Calculations on Ba2V2Te2O11 (P21/m) with LDA yield a calculated electronic band gap of 3.14 eV. When K3Cu3Th2S7 (Cmcm) is measured, the optical gap is 2.49 eV (at an unstated temperature, by optical spectroscopy). With HSEsol, we obtain for K3Cu3Th2S7 (Cmcm) a calculated electronic band gap of 2.31 eV. With r2SCANh, we obtain for tetragonal scheelite BiVO4 (structure from r2SCAN relaxation) a calculated electronic band gap of 3.12 eV. With MS2, we obtain for Cs2CrO4 (Pnma) a calculated electronic band gap of 3.47 eV. Experiment gives HoNiSb (F-43m) a band gap of 0.15 eV (thermal activation gap). Calculations on HoNiSb (F-43m) (structure from r2SCAN relaxation) with HISS (remark: 4f levels left out) yield a calculated electronic band gap of 0.43 eV. Experimentally, Cs2CdSn3Se8 (P212121) has a band gap of 2.16 eV (orthorhombic). With HSE06, we obtain for Cs2CdSn3Se8 (P212121) a calculated electronic band gap of 2.33 eV. With HSE06, we obtain for hexagonal TbInO3 (P63cm) (structure from r2SCAN relaxation) (remark: 4f levels left out) a calculated electronic band gap of 3.53 eV. When LiNiPO4 (Pnma) is measured, the optical gap is 5.1 eV (powder, main absorption edge in diffuse reflectance). With r²SCAN, we obtain for olivine LiNiPO4 a calculated electronic band gap of 2.95 eV. Experimentally, TiOCl (Pmmn) has an optical gap of 2.0 eV (at an unstated temperature, by optical spectroscopy). Calculations on TiOCl (Pmmn) with revTPSS (remark: it relaxed far from the starting structure) yield a calculated electronic band gap of 0.00 eV. Calculations on ErBiW2O9 (Pnma) (structure from r2SCAN relaxation) with an optimally tuned hybrid (remark: 4f levels left out) yield a calculated electronic band gap of 4.73 eV. As measured, YVO4 (I41/amd) has an optical gap of 4.0 eV (absorption edge, approximate). Calculations on wakefieldite (YVO4) (structure from r2SCAN relaxation) with HISS yield a calculated electronic band gap of 5.21 eV. As measured, ZnSnSb2 (I-42d) has a band gap of 0.4 eV (chalcopyrite). With HSE06, we obtain for ZnSnSb2 (I-42d) a calculated electronic band gap of 0.49 eV. Experimentally, Ag2WO4 (Pnn2) has an optical gap of 3.22 eV (at an unstated temperature, on a commercial sample). With DD-RSH-CAM with spin-orbit coupling, we obtain for Ag2WO4 (Pnn2) (HSE06-optimized structure) a calculated electronic band gap of 4.39 eV. Calculations on K3B6O10Cl (R3m) with r²SCAN yield a calculated electronic band gap of 6.12 eV. In experiments on Mg3Sb2 (P-3m1), the band gap is 0.82 eV (hexagonal). Calculations on Mg3Sb2 (P-3m1) with HSEsol yield a calculated electronic band gap of 0.60 eV. Measurements on TiO2 (P42/mnm) find a band gap of 3.0 eV (rutile, bulk). Calculations on rutile (TiO2) (structure from r2SCAN relaxation) with mBJ yield a calculated electronic band gap of 2.58 eV.